Computed values

Formula, Symmetry, Case, Theory, Remark, Result, lab value
TaSi, Pnma, -, DFT (r2SCAN), -, ΔH_f -0.42 eV/atom, -
B82-Zr2Al, P63/mmc, -, DFT (PBEsol), -, ΔH_f -0.37 eV/atom, -
Zr3Pt2Ni, P21/m, -, r2SCAN+rVV10, -, electronic density of states near the Fermi level (within about 0.4 eV) 0.680 states/eV per atom, -
ZrTiTaVN2, Pma2, 2 + 2 superlattice, DFT-LDA, doubtful: it includes the strain energy of another functional's geometry, ΔH_f -1.56 eV/atom, -
Ga6N3P2As, Pm, -, DFT (r2SCAN), -, "crystallographic density D_x 5.263 g/cm³; nearest-neighbor distance averaged over all atoms 2.069 Å; a-axis length 6.159 Å; unit-cell parameter b 3.551 Å; c-axis length 8.618 Å; ∠(a, c) of the conventional cell 91.01 deg", -
ordered AgInSe0.5S0.5Te, R3m, periodic 1/1 multilayer, DFT (PBEsol), -, ΔH_f -0.21 eV/atom, -
Co2HfSi2, I4/mmm, -, DFT (r2SCAN), -, ΔH_f -0.71 eV/atom, -
ordered Mg0.75Zn0.25Se, P-43m, -, HSE03, -, calculated electronic band gap 3.00 eV, -
ordered FrZn0.5Cd0.5As, P-6m2, periodic 2/2 multilayer, DFT (r2SCAN), -, bulk modulus 29 GPa, -
Cd2Ga2O5, R3m, -, DFT (PBEsol), -, ΔH_f -1.43 eV/atom, -
ordered TiPdSi0.5Ge0.5, Pmn21, -, DFT (r2SCAN), "doubtful: the average over energy may be far from the value at the Fermi level itself, and can even change the other way", electronic density of states near the Fermi level (within about 0.4 eV) 0.407 states/eV per atom, -
Co2ZrSi2, I4/mmm, -, DFT (PBEsol), -, electronic density of states near the Fermi level (within about 0.4 eV) 0.573 states/eV per atom, -
TiNi2Al2, R3m, -, optPBE-vdW, -, electronic density of states near the Fermi level (within about 0.4 eV) 0.768 states/eV per atom, -
Co2HfGe2, I4/mmm, -, DFT (r2SCAN), -, average volume per atom 14.1 Å³ per atom, -
ordered InBr0.5Cl0.5, Pmmn, periodic 2/2 multilayer, DFT (r2SCAN), doubtful: it includes the strain energy of another functional's geometry, ΔH_f -0.84 eV/atom, -
Cu4Ge2TeSSe4, Cm, 1 + 1 superlattice, PBEsol+D3(BJ), -, absorption edge at α = 10 μm⁻¹ 0.906 eV; optical reflectance for 589 nm light 34.92 %; refractive index n (λ = 589 nm) 3.133; optical constant k at λ = 589 nm 1.475; refractive index n (λ = 193 nm) 2.108; optical constant k at λ = 193 nm 2.056, -
HfTaSi, Pnma, -, DFT (PBEsol), -, ΔH_f -0.74 eV/atom, -
TiTcPdAl, F-43m, -, DFT-LDA, "doubtful: the average over energy may be far from the value at the Fermi level itself, and can even change the other way", electronic density of states near the Fermi level (within about 0.4 eV) 0.299 states/eV per atom, -
Cs2LaScCd2S6, C2/m, periodic 1/1 multilayer, PET-OMat-S (machine-learned potential), -, ΔH_f -1.40 eV/atom, -
Si4N4SO, Cm, -, DFT (r2SCAN), doubtful, hole effective mass (harmonic mean over directions) 2.222 mₑ, -
GdLuTi4Ir4, P4/nmm, 2 + 2 superlattice, DFT (r2SCAN), -, average volume per atom 19.1 Å³ per atom, -
NbMo2, P-3m1, -, HISS+SOC, -, electronic density of states near the Fermi level (within about 0.4 eV) 0.426 states/eV per atom, -
Ti4ZnRh, P4/mmm, 1 + 1 superlattice, PBEsol+SOC, -, electronic density of states near the Fermi level (within about 0.4 eV) 0.748 states/eV per atom, -
MoGeO2, R-3m, -, BEEF-vdW, -, electronic density of states near the Fermi level (within about 0.4 eV) 0.348 states/eV per atom, -
ordered HfTiTe1.5Se1.5, P-1, periodic 2/2 multilayer, DFT (PBEsol), -, mean separation ⟨d⟩ between selenium and its 3 closest neighbors 2.597 Å, -
Heusler Co2FeGa, -, -, PET-OMat-S (machine-learned potential), -, ΔH_f -0.22 eV/atom, "formation enthalpy = -103 kJ/mol (give or take 0.027, at 298 K, by direct synthesis calorimetry)"
Ba2CPNIBr, Pm, periodic 2/2 multilayer, DFT (r2SCAN), -, mean separation ⟨d⟩ between bromine and its 4 closest neighbors 3.348 Å; mean separation ⟨d⟩ between iodine and its 4 closest neighbors 3.560 Å, -
MgIr2CoC, P4/mmm, -, BLYP, doubtful, ΔH_f -0.16 eV/atom, -
HfTiCr4, F-43m, 1 + 1 superlattice, HISS, -, average volume per atom 13.6 Å³ per atom, -
CaNiPdGeSi, Pma2, 2 + 2 superlattice, hybrid DFT (HSE06), -, electronic density of states near the Fermi level (within about 0.4 eV) 0.361 states/eV per atom, -
W2CoNi, I4/mmm, -, PBEsol+DMFT, -, calculated electronic band gap 0.00 eV, -
Ta4Nb2Mo3W3, R-3m, periodic 2/2 multilayer, PET-OMAD-S (machine-learned potential), -, average volume per atom 17.1 Å³ per atom, -